Computed values

[HSE06@PBE] SrAl2ZrO6 (P4/mmm): calculated smallest direct gap = 4.310 eV
[HSE06@PBE] ordered Cd0.25Zn0.75O (P3m1), ε = +4.5% along [0001], all other strain components zero: calculated smallest direct gap = 1.596 eV [observed: Cd0.25Zn0.75O (alloy, P63mc): band gap = 2.46 eV (film, near-band-edge luminescence)]
[GFN1-xTB (tight binding)] GeSi11 (P3m1): calculated smallest direct gap = 0.910 eV
[PBE0@PBE] NaYF4 (R-3m), at 5 GPa: calculated smallest direct gap = 10.33 eV
[DFT (LDA)] Al3GaIn4N8 (Cm): calculated smallest direct gap = 0.730 eV
[PBE0@PBE] antifluorite K2O, uniaxially strained by +0.8% along [111]: calculated smallest direct gap = 4.554 eV
[PBE+D3(BJ)] ordered AlAs0.5P0.5 (P-4m2), uniaxially strained by -3% along [001]: calculated smallest direct gap = 1.206 eV
[DFT-PBE] CdCl8Li6 (Fm-3m): calculated smallest direct gap = 4.292 eV
[GW (G₀W₀@PBEsol)] AlAs4Ga4Sb (Imm2), uniaxially strained by -3.6% along [001]: calculated smallest direct gap = 0.745 eV
[LAK] Bi3Ge4InTe10 (Pm) (remark: doubtful): calculated smallest direct gap = 0.459 eV
[DFT-PBEsol] cubic perovskite MgO3Sn: calculated smallest direct gap = 1.596 eV
[HSE06@PBE] LiNbO3 (C2/m): calculated smallest direct gap = 5.700 eV [observed: LiNbO3 (R3c): smallest direct gap = 3.9 eV (single crystal, 298 K, direct transition)]